Task: estimate the DFT-HSE06 result for SrPtTe (space group I4_1md, No. 109).
Answer: C44 13.56 GPa, Voigt-Reuss-Hill Poisson ratio ν_VRH 0.360, longitudinal sound velocity vl (polycrystalline) 3.421 km s⁻¹, shear sound speed (polycrystalline) 1.602 km s⁻¹ and θD^el 179.2 K

Q: What does DFT-PBEsol give for Zr2CuAs4 (space group P-4m2, No. 115) ((001) in-plane biaxial strain of +0.75%)?
A: The atomic volume is 18.0 Å3/atom.

Q: What does TASK give for Mg2Zn3S4Se (space group R3m) (on the lattice of Mg2Cd3S4Se)?
A: The theoretical band gap is 2.91 eV.

In the lab, Ga2O3 (C2/m) shows a thermal conductivity of 21 W/(m K) (β).
Q: What does DFT-PBEsol give for beta-gallium sesquioxide?
A: The lowest zone-centre optic mode frequency (negative when imaginary) is 105.7 cm-1, the mean κ_lat (T = 300 K) is 16.64 W/(m·K) and the mean κ_lat of the monoisotopic crystal at T = 300 K is 16.80 W/(m·K).

In experiments on unstrained RuO2 (P42/mnm), the volume is 10.45 Å³/atom (diffraction).
Q: What does HSE12s give for ruthenia (space group P4_2/mnm, No. 136) (+0.5% [100] uniaxial strain)?
A: The atomic volume is 10.1 Å3/atom.

Q: What does DSH+SOC give for KNaCdS2 (space group P2/c, No. 13)?
A: The theoretical band gap is 3.92 eV.

Task: estimate the DFT-r2SCAN result for Si3C2Ge (space group I-4m2) (+3% biaxial strain in the (100) plane, other dimensions held).
Answer: density of states within about 0.2 eV of the Fermi energy 0.154 states/eV per atom, direction-averaged ωp 3.657 eV, orientationally averaged ρλ figure of merit 28.76 10⁻¹⁶ Ω m², energy relative to the unstrained structure 25.53 meV atom⁻¹ and mean in-plane normal stress in the tension-positive convention 9.866 GPa

Task: estimate the DFT-PBEsol result for LaInSi2 (space group P-3m1) (-1.5% biaxial strain in the (11-20) plane).
Answer: lowest zone-centre optic mode frequency (negative when imaginary) 61.97 cm-1